1. Ga3 N2 P1(100) slab (Imm2), 10.2 Å film: LDA calculated lowest direct band-gap energy E_dir 1.531 eV
2. As1 Cu1 Fr1(010) slab (C2/m), 6.2 Å film: HSE calculated lowest direct band-gap energy E_dir 0.504 eV
3. In1 K1 Se1 (Cmcm): r2SCAN+D3(BJ) calculated lowest direct band-gap energy E_dir 0.256 eV
4. Pb4 S5 Sn1(112̄0) slab (R3̄m), 8.3 Å film: TASK calculated lowest direct band-gap energy E_dir 1.926 eV
5. ordered W₀.₅Mo₀.₅SSe (Pmc2₁), isolated sheet, 2 layers: HSE06+D3(BJ) calculated lowest direct band-gap energy E_dir 2.008 eV, directionally averaged hole effective mass (harmonic mean) 1.064 mₑ; vs lab value: W0.5Mo0.5SSe (alloy, P63/mmc): optical gap 1.74 eV (nanostructure, UV-Vis absorbance)
6. ordered ZnS₀.₄Se₀.₂Te₀.₄(112̄0) slab (R3m), 8.1 Å film: HISS+SOC calculated lowest direct band-gap energy E_dir 3.025 eV
7. Fr2 H6 Pd1(110) slab (Fm3̄m), 6.4 Å film: HSE calculated lowest direct band-gap energy E_dir 4.436 eV
8. ordered Mg₀.₅Zn₀.₅S(010) slab (Pnma), 3.7 Å film: LDA (remark: doubtful: the cells may differ in a second way, such as a distortion that only some of them made, so their differences needn't come from the stated change) calculated lowest direct band-gap energy E_dir 3.333 eV